Computed values

CsRbBr2 (space group R-3m) by DFT-PBEsol → calculated Eg 4.3 eV
Ba₄PI₂Br₃ (space group No. 8) by PET-OMat-S (machine-learned potential) → θD from the mean sound velocity 123.2 K
AuAsO₄ (space group No. 82) by DFT-r2SCAN → lowest optical-branch frequency at the BZ center (negative for an imaginary mode) 168.5 cm-1, orientation-averaged phonon thermal conductivity at 300 K 20.05 W/m·K, phonon thermal conductivity perpendicular to the c-axis at 300 K 26.41 W/m·K, c-axis phonon thermal conductivity κph at T = 300 K 7.348 W/m·K, mean phonon thermal conductivity κph at 300 K, excluding phonon-isotope scattering 20.06 W/m·K
RaGa₂H₆ (space group No. 160) by r²SCAN+rVV10 → volume per atom 17 Å3/atom
MgHfPtPd (space group No. 216) by DFT-PBEsol → formation energy per atom -0.9 eV/atom
RhZn₂In (space group No. 119) by DFT-r2SCAN → phonon-limited basal-plane resistivity at 300 K 22.59 uOhm cm, c-axis electron-phonon resistivity at 300 K 31.59 uOhm cm, electron-phonon coupling strength λ 0.493, electronic mean free path ℓ at 300 K 5.820 nm
Pb₂SnMgSe₄ (space group No. 6) by vdW-DF → volume per atom 35 Å3/atom
BaCaPt₂O₆ (space group No. 38) by DFT-HSE06 → calculated lowest direct band-gap energy E_dir 2.651 eV
VZrCN (space group No. 109) by SevenNet-l3i5 (machine-learned potential) → formation energy per atom -0.9 eV/atom
Al4N3As (space group Cm) by DFT-r2SCAN → average distance from Al to its 2 nearest neighbors 1.948 angstrom
Zn₂BiSbO₆ (space group No. 148) by DFT-PBEsol → elastic constant C13 96.24 GPa, elastic constant C33 164.4 GPa, elastic constant C44 53.07 GPa, νH 0.332, longitudinal sound speed in the polycrystalline material 5.449 km/s, transverse acoustic velocity vT in polycrystalline form 2.733 km/s
TaPd₆Sb (space group No. 123) by DFT-PBEsol → volume per atom 15 Å3/atom
ZrPtIn (space group P-62m) by HSEsol (remark: without LO-TO splitting) → highest optical phonon frequency at Γ 218 cm-1
Cs₂Cu₂SSe (space group No. 38) by DFT-PBEsol → bulk modulus 17 GPa
Hf₂WAl₃ (space group No. 166), under uniaxial strain of +3% in the [0001] direction, other dimensions fixed by DFT-r2SCAN → DOS within ~0.2 eV of EF 0.583 states/eV per atom, strain energy 13.21 meV atom⁻¹, uniaxial stress (tension positive) 7.898 GPa
Sn3Pb2Si3 (space group Amm2) by MACE-MPA-0 (machine-learned potential) (remark: doubtful: the cell and its end members may not have kept one structure) → ΔE_mix vs. Amm2 Sn₅Si₃ and Amm2 Pb₅Si₃ 20.07 meV atom⁻¹
BaSr₂CaO₄ (space group No. 65) by PBEsol+D3(BJ) → directionally averaged hole effective mass (harmonic mean) 0.999 m_0, ω_max(Γ) of the simulation cell 440.3 cm-1, ΔE_mix vs. Cmmm BaSr₃O₄ and Cmmm BaCa₃O₄ -4.028 meV atom⁻¹
InSn (space group P4/mmm), -2% uniaxial strain along [100] by DFT-r2SCAN (remark: doubtful: the k-mesh, or the interpolation on it, may be too coarse; without LO-TO splitting) → highest optical phonon frequency at Γ 82 cm-1
Sn₂TaSe₄Te₂ (space group No. 12) by BEEF-vdW → DOS within ~0.4 eV of EF 0.431 states/eV per atom
Pd3PtAg2Ga2 (space group I4mm) by DFT-PBEsol → bulk modulus 166 GPa
Sr₂LuWO₆ (space group No. 12), [100]–[010] shear strain: +6.75% by HSE12 → DOS within ~0.2 eV of EF 0.255 states/eV per atom, strain energy 9.623 meV atom⁻¹, shear stress component 3.277 GPa
ZnCdSe₂ (space group No. 115) by DFT-HSE06 → calculated Eg 1.8 eV [expt.: ZnCdSe2 (alloy, F-43m): band gap = 2.1 eV (experimental value quoted from Adachi's 2009 compilation)]
K₆F₄BrCl (space group No. 12) by DFT (LDA) (remark: doubtful) → directionally averaged hole effective mass (harmonic mean) 1.583 m_0
AlIn₃P₄ (space group No. 215), uniaxial [111] strain of -2% by DFT-r2SCAN → strain energy 3.733 meV atom⁻¹, uniaxial stress (tension positive) -2.443 GPa